Computed values

Formula & Space group & Case & Method & Remark & Result & experiment \\
\hline
trigonal LaAu₂AgAl₂ & #164 & (11-20) slab, 11.0 Å film & DFT-LDA & - & electronic DOS in a window of about ±0.2 eV centered on the Fermi energy 0.510 states/eV per atom & - \\
Mg2Pb3S3Se2 & R3m & - & DFT (PBEsol) & - & direction-averaged hole mass mh (harmonic mean) 0.231 m_0 & - \\
ReNi4 & I4/m & - & PBEsol+DMFT & - & maximum dynamically screened moment of a d shell in the paramagnetic state 0.066 μB; maximum instantaneous local moment of a d shell 1.049 μB; quasi-particle mass in units of the bare band mass 1.371 & - \\
triclinic Rb₂Sb₂SSe₃ & #1 & substitutional bromine impurity at the selenium site (Br_Se) (site 2 of 3), 1 in 12 & hybrid DFT (HSE06) & doubtful: a label or description may not fit the structure that was computed & average of the 2 shortest interatomic distances from the doping site 3.344 angstrom & - \\
rhombohedral CoAgCu₂ & #160 & (11-20) slab, 6.5 Å film & DFT (r2SCAN) & - & work function 4.24 eV & - \\
monoclinic Li₂Ba₂ZrS₅ & #12 & (010) slab, 8.0 Å film & hybrid DFT (HSE06) & - & mean nearest-neighbour distance 2.474 angstrom; separation of the film's two opposite outermost atomic planes 6.987 angstrom; shortest interatomic distance 2.251 angstrom & - \\
monoclinic Al₂SnWO₈ & #8 & substitutional bismuth impurity at the tin site (Bi_Sn), 1 in 4 & DD-RSH-CAM & - & calculated electronic gap between occupied and empty levels 2.555 eV; total spin magnetic moment of the cell 1 μB; largest atomic spin magnetic moment 0.216 μB & - \\
tetragonal VOF & #92 & neutral fluorine vacancy defect (Va_F), 24-atom cell, from the pure elements & DFT (PBEsol) & - & E_form 5.39 eV & - \\
c-Zr₃N₄ & #220 & substitutional bromine impurity at the nitrogen site (Br_N), 1 in 16 & DFT (PBEsol) & - & substitution energy E_sub 5.36 eV & - \\
monoclinic Mn₂CoS₅O & #8 & - & PBEsol+DMFT & - & maximum dynamically screened moment of a d shell in the paramagnetic state 3.074 μB; maximum instantaneous local moment of a d shell 3.331 μB & - \\
orthorhombic La₂Ru₂Al & #71 & (100) slab, 6.0 Å film & rev-vdW-DF2 & doubtful: it includes the strain energy of another functional's geometry & surface energy γ 1.41 J m⁻² & - \\
cubic CrPt₇ & #225 & substitutional iron impurity at the platinum site (Fe_Pt) (next to 12 Pt), 14.3% Fe & optB86b-vdW & - & electronic DOS in a window of about ±0.4 eV centered on the Fermi energy 1.063 states/eV per atom; spin polarisation near the Fermi level 7.72 %; total spin magnetic moment of the cell 7.119 μB; largest atomic spin magnetic moment 3.221 μB & - \\
cubic HfCu₄Zn & #216 & neutral hafnium antisite on the copper site (Hf_Cu), 24-atom cell, from the pure elements & r2SCAN+SOC & doubtful: it includes the strain energy of another functional's geometry & E_form 2.42 eV & - \\
rhombohedral Sc₇AlN₈ & #166 & - & SevenNet-0+D3(BJ) (machine-learned potential) & - & Hill-averaged shear modulus GH 112.1 GPa; VRH-averaged elastic modulus E 286.4 GPa; elastic stiffness constant C11 354.3 GPa; elastic stiffness constant C12 144.3 GPa; elastic stiffness constant C13 137.8 GPa; elastic stiffness constant C33 380.2 GPa & - \\
hexagonal FeCoSi & #189 & - & DFT (r2SCAN) & - & elastic stiffness constant C13 164.5 GPa; elastic stiffness constant C33 262.6 GPa; elastic stiffness constant C44 136.7 GPa; largest atomic spin magnetic moment 2.597 μB; Hill-averaged Poisson ratio 0.287; longitudinal wave velocity of the polycrystalline aggregate 6.986 km s⁻¹ & - \\
MnFe3Co & I4mm & neutral Fe vacancy (next to 4 Fe and 4 Mn), 25-atom cell, from the pure elements & DFT (PBEsol) & - & E_form 2.30 eV & - \\
Cu2CrSe4 & P-42m & Ga substituting for Cr, 1 in 4 & r2SCAN+rVV10 & - & cell parameter a 5.424 angstrom; c-axis lattice parameter 5.290 angstrom; average of the 4 shortest interatomic distances from the doping site 2.431 angstrom; per-atom volume change ΔV/V0 -0.477 % & - \\
monoclinic GaS & #12 & 2D sheet, 1 layer & r2SCAN+D3(BJ) & - & cleavage energy 0.27 J m⁻² & - \\
rhombohedral KLaS₂ & #166 & (11-20) slab, 10.6 Å film & TASK & - & calculated bandgap 3.46 eV & KLaS2 (R-3m): band gap 3.82 eV (doped, band edge in photoluminescence excitation) \\
tetragonal MgEr₂ & #139 & (001) slab, 6.6 Å film & DFT (PBEsol) & doubtful & surface energy γ 0.45 J m⁻² & - \\
hexagonal ZrPd₂Sb & #194 & substitutional arsenic impurity at the antimony site (As_Sb), 1 in 8 & AM05 & doubtful: it includes the strain energy of another functional's geometry & substitution energy E_sub 0.26 eV & - \\
monoclinic Cu₂SiS₃ & #9 & (010) slab, 16.6 Å film & HSEsol & - & calculated bandgap 1.57 eV & bulk Cu2SiS3 (Cc): band gap 2.56 eV (powder) \\
trigonal In₆N₂P₃As & #156 & substitutional selenium impurity at the phosphorus site (Se_P) (site 1 of 3), 1 in 9 & DFT (r2SCAN) & - & calculated electronic gap between occupied and empty levels 0.000 eV & - \\
monoclinic Sr₆SeTe₅ & #12 & (010) slab, 6.9 Å film & GW (G0W0@PBEsol) & - & calculated minimum vertical band gap 2.505 eV & - \\
cubic NbW₂ & #227 & substitutional yttrium impurity at the niobium site (Y_Nb), 1 in 8 & DFT (r2SCAN) & - & cell parameter a 7.525 angstrom; average of the 16 shortest interatomic distances from the doping site 3.176 angstrom; per-atom volume change ΔV/V0 1.598 % & - \\
orthorhombic MgCdZn₃Te₅ & #44 & (100) slab, 8.8 Å film & hybrid DFT (HSE06) & - & surface energy γ 0.27 J m⁻² & - \\
NiCu2Sn2Sb2 & Cm & - & DFT (r2SCAN) & doubtful: it includes the strain energy of another functional's geometry & mixing energy relative to NiCu₂Sn₄ and NiCu₂Sb₄ in the R-3m structure 17.20 meV/atom & - \\
Ti3Ni2 & P4/mmm & (110) surface, 6.3 Å film & r2SCAN+rVV10 & doubtful & electronic DOS in a window of about ±0.2 eV centered on the Fermi energy 1.209 states/eV per atom & - \\
tetragonal CaMg₄Pd₂ & #136 & substitutional tin impurity at the magnesium site (Sn_Mg), 1 in 16 & optB88-vdW & - & electronic DOS in a window of about ±0.4 eV centered on the Fermi energy 0.397 states/eV per atom & - \\
orthorhombic TiTaPt₂Al₄ & #25 & neutral platinum vacancy defect (v_Pt) (next to 6 Al, 2 Pt, 2 Ta and 2 Ti), 32-atom cell, from the pure elements & r2SCAN+D3(BJ)-ATM & doubtful: it includes the strain energy of another functional's geometry & E_form 3.06 eV & - \\
trigonal Sn₂NiF₆ & #147 & (10-10) slab, 15.2 Å film & PBEsol+DMFT & - & maximum dynamically screened moment of a d shell in the paramagnetic state 1.935 μB; maximum instantaneous local moment of a d shell 1.952 μB & - \\
rhombohedral Co & #166 & (0001) slab, 6.7 Å film & DFT (PBEsol) & doubtful & spin polarisation near the Fermi level -80.12 % & - \\